TASK predicts that B2FeInO6 (R-3) (-1% strain applied along the [11-20] axis) (remark: not the ground state) has a computed band gap of 2.14 eV.
DFT-HSE06 gives ordered SrS0.5Te0.5 (R-3m) (cell parameters taken from Ba2STe) a computed band gap of 2.78 eV.
DFT-HSE06 gives AgNi2V (P4/mmm) (cell parameters taken from VPd2Ag) a computed band gap of 0.00 eV.
DFT-HSE06 predicts that AgRh3 (Cmmm) has a computed band gap of 0.00 eV.
M06-2X gives CdHgMgS3 (Cm) a computed band gap of 4.38 eV.
DFT-r2SCAN gives ordered Sn0.25Ge0.25Si0.5O2 (Cmmm) a computed band gap of 3.46 eV.
DFT-HSE06 gives GeSi3 (P2/m) a computed band gap of 1.05 eV.
DFT-PBEsol gives β-tellurium trioxide (uniaxial [0001] strain of +1.6%, laterally clamped) (remark: doubtful: two programs disagree under PBEsol) a computed band gap of 1.06 eV. In experiments on unstrained TeO3 (R-3c), the optical gap is 3.1 eV (at an unstated temperature, by diffuse reflectance).
DFT-PBEsol gives BiK2Li4Sb (Pmm2) a computed band gap of 0.58 eV.
DFT-r2SCAN predicts that AsCuInO4 (I-4) (cell parameters taken from AgCuAsO4) (remark: doubtful: a missing or small moment may come from starting with too little spin, or none) has a computed band gap of 0.00 eV.
SOGGA11-X predicts that ordered In0.6Ga0.2Al0.2N (R3m) has a computed band gap of 3.14 eV.
DD-r2SCANH predicts that S3SnSr2 (C2/c) has a computed band gap of 2.97 eV.
DFT-PBEsol predicts that Cl6RaSn (R-3) has a computed band gap of 2.56 eV.
DFT-HSE06 gives C2N4Ta3Ti3 (P3m1) (cell parameters taken from Ti3V3C2N4) a computed band gap of 0.00 eV.
DFT-HSE06 predicts that magnesium telluride (P42/mnm) has a computed band gap of 3.26 eV. When MgTe (phase not stated) is measured, the band gap is 3.5 eV (approximate value).
GW (G₀W₀@PBEsol) gives BiRhZr (F-43m) (cell parameters taken from ZrRhSb) a computed band gap of 1.44 eV.